DFT results

At the DFT (LDA) level, rutile WO2 shows a volume of 10.6 Å³/atom. In experiments on WO2 (P21/c), the volume is 11.09 Å³/atom (diffraction).
At the DFT-PBEsol level, ZrAg (space group Pm-3m) shows a crystal density of 8.474 g cm⁻³, a mean nearest-neighbour distance of 2.937 Å, a lattice parameter along the a axis of 3.392 Å and a shortest distance between silver and a neighbouring atom of 2.937 Å.